Calculated properties

- LiBaAs (space group P-6m2): PBE0 calculated lowest direct bandgap 1.911 eV
- ordered Ga0.5Al0.5P0.5Sb0.5 (space group Pmm2), lattice parameters set to GaAlAsSb values: DFT-r2SCAN calculated lowest direct bandgap 0.502 eV
- ordered Ga0.5Al1.5S3 (space group R3), biaxial ε∥ = +0.8%, (0001) plane: RPBE calculated lowest direct bandgap 2.120 eV
- rock salt silver monochloride, lattice parameters set to NaCl values: revPBE+SOC calculated lowest direct bandgap 2.986 eV; vs experiment: unstrained AgCl (Fm-3m): smallest direct gap = 5.15 eV (single crystal, direct transition at zone centre)
- ordered In0.75Ga0.25P (space group P-43m): HSEsol calculated lowest direct bandgap 1.364 eV; vs experiment: In0.75Ga0.25P (P63mc): band gap = 1.6 eV (nanostructure, 10 K, photoluminescence assigned to band-to-band emission)
- tungsten triselenide (space group P-42_1m): HSE06@PBE calculated lowest direct bandgap 1.797 eV
- defect chalcopyrite cadmium selenogallate (space group I-4), +2% biaxial strain in (110), no Poisson relaxation: HSE06@PBE calculated lowest direct bandgap 2.111 eV; vs experiment: unstrained CdGa2Se4 (I-4): smallest direct gap = 2.41 eV (optical absorption)
- GeBiSbS4, atomically thin sheet: DFT-HSE06 calculated lowest direct bandgap 0.733 eV
- In5GaP6 (space group P3m1), [0001] axis strained uniaxially by +1.5%: DFT-PBE calculated lowest direct bandgap 0.500 eV
- Ba5P4 (space group Pnma): B3LYP calculated lowest direct bandgap 2.340 eV
- HfSnO4 (space group Cmmm), biaxial ε∥ = +3%, (001) plane: WC calculated lowest direct bandgap 1.813 eV
- spinel MgRh2O4, biaxial ε∥ = +2%, (111) plane: DFT-PBE calculated lowest direct bandgap 1.028 eV
- Mg3Al2N4 (space group C2/c), biaxial ε∥ = -2.25%, (010) plane: HSE06@PBE calculated lowest direct bandgap 4.198 eV
- SnGeSiS6 (space group Cc), -3% biaxial strain in (001), no Poisson relaxation: HSE06@PBE calculated lowest direct bandgap 2.891 eV
- Si3CO8 (space group C2), +1.5% biaxial strain in (001), no Poisson relaxation: DFT (LDA) calculated lowest direct bandgap 5.682 eV
- tantalum(V) oxide (space group I4/mmm): DFT-PBE calculated lowest direct bandgap 1.771 eV; vs experiment: Ta2O5 (Amm2): band gap = 4.0 eV (powder, diffuse reflectance)